First-principles data

## SnGeO2 in No. 129, +0.75% equibiaxial strain in (001)
rev-vdW-DF2 results
elastic strain energy: 0.877 meV per atom
mean in-plane stress (negative in compression): 1.381 GPa

## zinc-blende GaAs
HSE06 results
computed E_gap: 1.01 eV
measured: band gap = 1.42 eV (zincblende, 300 K, spectroscopic ellipsometry)

## TiSn3S8 in R-3m, +2% uniaxial strain along [1-100], other dimensions held
r2SCAN results
computed E_gap: 0.85 eV

## GeSb2Te4, 2D sheet
LDA results
length of lattice vector a: 4.146 Å
average nearest-neighbor distance: 2.922 Å
out-of-plane distance between the outermost atoms: 10.83 Å

## CdSn2As2 in No. 166
PET-MAD-S 1.6 (machine-learned potential) results
remark: without LO-TO splitting
highest-frequency Γ mode without LO–TO splitting: 179 1/cm

## Sr2Cu3O4Br2 in No. 139
PBE results
remark: doubtful: it includes the strain energy of another functional's geometry
enthalpy of formation: -1.44 eV atom⁻¹

## MgB2ZrO6 in No. 148, -0.75% equibiaxial strain in (0001)
PBEsol results
direction-averaged hole mass m_h (harmonic mean): 2.268 m₀
elastic strain energy: 1.299 meV per atom
mean in-plane stress (negative in compression): -2.526 GPa

## VO2 in No. 136, fixed NbO2 cell
LDA results
magnetic moment per atom: 0.33 μ_B/atom

## ZrTiSi4 in No. 38
r2SCAN results
remark: doubtful: it includes the strain energy of another functional's geometry
enthalpy of formation: -0.59 eV atom⁻¹

## Mg3CdF8 in Pmmm
SevenNet-l3i5+D3(BJ) (machine-learned potential) results
minimum optical phonon frequency ω_min at the Γ point (imaginary modes negative): 17.01 1/cm

## TiSnS4 in No. 156
PBE+D3(BJ) results
mean atomic volume: 20.6 Å3/atom

## CuAl in No. 221
PBEsol results
density of states N(E) averaged over approximately E_F ± 0.2 eV: 0.323 states/eV per atom
average Fermi velocity: 8.848 10⁵ m/s
C11: 120.9 GPa
C12: 130.3 GPa
C44: 52.48 GPa

## GaAlN2 in No. 31
PBE results
mean atomic volume: 11.4 Å3/atom

## A-La2O3, (0001) plane strained biaxially by +3%, remaining dimensions unchanged
PBEsol results
minimum optical phonon frequency ω_min at the Γ point (imaginary modes negative): 96.02 1/cm
mean clamped-ion dielectric constant: 4.837
directionally averaged long-wavelength refractive index: 2.199
linear birefringence (e-ray index minus o-ray index): 0.001
measured: unstrained La2O3 (P-3m1): electronic permittivity = 4 (refractive index squared), refractive index = 2.03 (at 589 nm, only one index listed)

## CrNbC in No. 10
PET-OMat-S (machine-learned potential) results
enthalpy of formation: -0.26 eV atom⁻¹

## FeIn2TiO6 in No. 187
PBEsol results
density of states N(E) averaged over approximately E_F ± 0.2 eV: 0.293 states/eV per atom
spin polarization P close to the Fermi level: -33.78 %
maximum local spin moment: 3.788 Bohr magnetons

## dhcp Al, sheared by +0.75% between the [1-100] and [11-20] axes
PET-MAD-S 1.6 (machine-learned potential) results
minimum optical phonon frequency ω_min at the Γ point (imaginary modes negative): 90.61 1/cm

## CdHgV2O7 in C2
SevenNet-l3i5 (machine-learned potential) results
minimum optical phonon frequency ω_min at the Γ point (imaginary modes negative): 20.42 1/cm

## Ba2ZrTiO6 in P4/mmm, +1.2% biaxial strain in the (001) plane
HSE06 results
computed lowest direct bandgap: 3.822 eV

## Sc2TaVO8 in No. 82
PET-MAD-S 1.6 (machine-learned potential) results
C11: 264.6 GPa
C12: 189.7 GPa
C13: 86.76 GPa
C33: 236.7 GPa
C44: 20.55 GPa

## WCrB8 in C2/m
MACE-MPA-0 (machine-learned potential) results
isotropic shear modulus μ (Hill approximation): 218.9 GPa
VRH Young's modulus: 529.7 GPa

## zinc-blende CdTe, +3% equibiaxial strain in (111)
bond-order (force field) results
elastic strain energy: 12.88 meV per atom
mean in-plane stress (negative in compression): 1.973 GPa

## In3Ga2AlN6 in No. 156, sheared by +4.5% between the [11-20] and [1-100] axes
PBE results
direction-averaged hole mass m_h (harmonic mean): 0.248 m₀

## TiBiMn2O6 in R3
revPBE results
remark: doubtful: it includes the strain energy of another functional's geometry
enthalpy of formation: -1.78 eV atom⁻¹